hydroxylated monoclinic HfO2(-111), with 2.3 terminal OH and 2.3 bridging OH per nm², band of the O-H stretch of hydrogen-bonded OH bonded to two Hf (2 modes per cell) at the reacting site before the step OH* + EtSH → SEt* + H2O, 1.3 nm² cell; r²SCAN+rVV10 (remark: such values missed their lab check in r2SCAN+rVV10); intensity-weighted ⟨ν̃_harm⟩ 3110 cm-1; harmonic freq. (deuterated, H → D) 2269 cm-1
(101) surface of α-cristobalite SiO₂ with 4.9 Q³ silanols/nm², band of the rock of CH3 bonded to Si (2 modes per cell) at the reacting site after the step O-H* + SiMe2(NMe2)2 → O-SiMe(NMe2)2* + CH4, cell covering 1.6 square nanometres; r²SCAN+rVV10 (remark: not checked against measurements; the product may have lower forms); surface-normal component of the infrared intensity per cell 18 km/mol
Si(100)-(2×1), with one OH and one H on each dimer, and every OH on the same side of the row, O atom (in a molecule with no bond to the surface; bonded to H and C; accepting an H bond from O, donating an H bond to O) of intact adsorbed iPrOH, coverage 0.85 per nm²; PBEsol ΔSCF on r²SCAN+rVV10 geometries (remark: not checked against measurements); core-level O 1s binding-energy shift (relative to O bonded to H and C in gaseous iPrOH) -1.53 eV
IGZO (P2/m), pair made of N replacing O and an In vacancy defect, Ga and Zn ordered in rows, charge 0, spin 1, on the In site with 6 O at a mean 2.19 Å and the O site with 1 Ga and 3 In at a mean 2.15 Å, about C1 symmetry, nucleus: In with 5 O at 2.09 to 2.26 Å and 1 N at 2.45 Å, 2.45 Å from the atom with the most spin; r²SCAN on HSE06 geometries (remark: the isotropic part lacks core polarization); ¹¹⁵In isotropic hyperfine constant 127 MHz; b(¹¹⁵In) (A∥ = a + 2b) 10.4 MHz
clean molybdenum (110) surface, MoOCl4 adsorbed on a full inhibitor layer of butanethiol (bound by BuSH → C4H9S* + ½ H2; 5.9 per nm²), cell footprint 1.54 nm²; r²SCAN+rVV10 (remark: it binds more strongly between the inhibitors; the adsorbed precursor is ionized, so this holds only at about one per cell); shortest Mo–H distance between the molecule and an inhibitor (Mo in the molecule, H in the inhibitor) 2.73 Å; Δz of the precursor's Mo from the undisturbed layer's top heavy atom, positive above it 2.9 Å; net QTAIM (Bader) charge of the adsorbed species -0.80 e
a-Si₃N₄ surface bearing 4.3 NH₂ groups and 4.3 NH groups per nm², reaction [C2H3O2]* + HfCp(NMe2)3 → NMe2* + [C2H3O2]Hf(C5H5)(NMe2)2 (HfCp(NMe2)3 = (cyclopentadienyl)tris(dimethylamido)hafnium) at a full inhibitor layer of acetic acid (bound by AcOH + NH2* → C2H3O2* + NH3; 4.3 per nm²), 1.16 nm² supercell, gas pressure 10 Pa; transition-state theory on ωB97M-V//r²SCAN+rVV10 (remark: not checked against measurements; a higher saddle may lie on the way; its edge-sharing tetrahedra may be unusually reactive; one patch of a glass that a learned potential made; the slab has a lower form; with estimated vibrations); log10 of the site-normalized net reaction rate in s⁻¹ at 150 °C, with competing channels neglected -29.4; log10 of the site-normalized net reaction rate in s⁻¹ at 250 °C, with competing channels neglected -24.6; log10 of the site-normalized net reaction rate in s⁻¹ at 350 °C, with competing channels neglected -21.3
Ru(101̄1) with adsorbed RuO₄; rev-vdW-DF2 (remark: some starts fell apart, so it may be short-lived); shortest ruthenium-ruthenium bond from adsorbate to surface 2.62 Å; nearest-neighbour O_ads–Ru_surf distance 1.87 Å; maximum Ru-O bond length within the adsorbate 2.35 Å
crystalline silicon (Fd-3m) with 3.9×10²⁰ cm⁻³ of boron impurities occupying 0.781% of the lattice sites, periodic neutral impurities, r2SCAN lattice of the undoped host, spin-orbit coupling neglected; TASK on r²SCAN geometries (remark: the same calculation in HSE06 missed its lab check); m*_opt (holes) 0.315 m_e; bare plasma frequency ω_p 1.30 eV
hexagonal gallium(III) nitride, O interstitial, total magnetization (μB): 1 for q = -1, 0 for q = -2, metastable minimum for q = -1; hybrid DFT (HSE06) (remark: one charge is never the lowest (negative U); such values missed their lab check); lattice relaxation energy in charge state -1, starting from the relaxed structure of charge state -2 0.77 eV; S (q = -1, from the q = -2 geometry) 23; effective phonon energy at charge -1, -1/-2 configuration coordinate 29 meV; lattice relaxation energy in charge state -2, starting from the relaxed structure of charge state -1 1.06 eV; S (q = -2, from the q = -1 geometry) 29; effective phonon energy at charge -2, -1/-2 configuration coordinate 33 meV
Rb (Im-3m), r2SCAN structure; hybrid DFT (HSE06); ρ₀λ product (constant mean free path approximation) 26.4 ×10⁻¹⁶ Ω m²
amorphous In-Ga-Zn-O (In:Ga:Zn = 3:1:2), O atom (neighbours Ga at 1.95 Å (which has 5 O), In at 2.05 Å (5 O), In at 2.15 Å (6 O), In at 2.35 Å (4 O); 2.9 Å from the defect) at an O vacancy (charge 0; the missing O was bonded to 3 In and 1 Zn; nearest metals Zn at 1.6 Å, In at 1.9 Å, In at 2.5 Å, In at 2.9 Å and In at 3.1 Å); r²SCAN with half a core hole (remark: such values missed their lab check; a learned potential made the glass; it may ionize in a larger cell); O K-edge NEXAFS onset shift referenced to the same atom without the defect -0.21 eV; E_centroid(with defect) − E_centroid(without defect) for the same atom's O K-edge absorption -0.03 eV
titanium disilicide (Cmcm), randomly placed Ti atoms on Si sites, c = 3.0/100 per lattice site, or 5% relative to Si sites only, static ions, directional average; PBEsol + Kubo-Greenwood (remark: not checked against measurements); residual (zero-temperature) resistivity 121 μΩ cm; residual resistivity per unit defect concentration 40 μΩ cm per % of sites
LiPt7 (Fm-3m); DFT (PBEsol); lattice parameter a 7.7536 Å; vs measured: a = 7.725 Å (diffraction)
adsorbate-free Ir(111), As atom (bonded to 3 H, and to Ir of the surface) of intact adsorbed AsH3, 0.98 nm⁻² coverage; r²SCAN on r²SCAN+rVV10 geometries (remark: at best metastable, as a reacted form is lower); Bader atomic charge q(As) in the electronic ground state 0.94 e; Bader atomic charge q(As) in the core-hole final state, hole charge counted 0.54 e; increase in the adsorbate's Bader electron population with the core hole (an overestimate of the charge transfer) 0.76
θ-aluminum oxide, Al vacancy defect, charge 0, spin 3/2, on the Al site with 4 O at a mean 1.77 Å, about C2 symmetry, nucleus: Al with 6 O at 1.86 to 2.03 Å, 4.35 Å from the atom with the most spin, mean of 2 alike; r²SCAN on HSE06 geometries (remark: the ground state is unsure); e²qQ/h of ²⁷Al -4.84 MHz; integrated spin magnetization in the atom's Voronoi volume -0.003 electrons
clean tungsten (110) surface, reaction Mo(NMe2)4 → Mo(NMe2)3* + NMe2* (Mo(NMe2)4 = tetrakis(dimethylamido)molybdenum) at a full inhibitor layer of bis(dimethylamino)dimethylsilane (bound by SiMe2(NMe2)2 → SiC4H12N* + C2H6N*; 1.3 per nm²), less one molecule per cell,, 1.48 nm² supercell, gas pressure 10 Pa; transition-state theory on optB88-vdW//r²SCAN+rVV10 (remark: not checked against measurements; the inhibitors move aside, over an unknown barrier; with estimated vibrations); log10 of the site-normalized net reaction rate in s⁻¹ at 150 °C, with competing channels neglected 4.1; log10 of the site-normalized net reaction rate in s⁻¹ at 250 °C, with competing channels neglected 4.0; log10 of the site-normalized net reaction rate in s⁻¹ at 350 °C, with competing channels neglected 3.7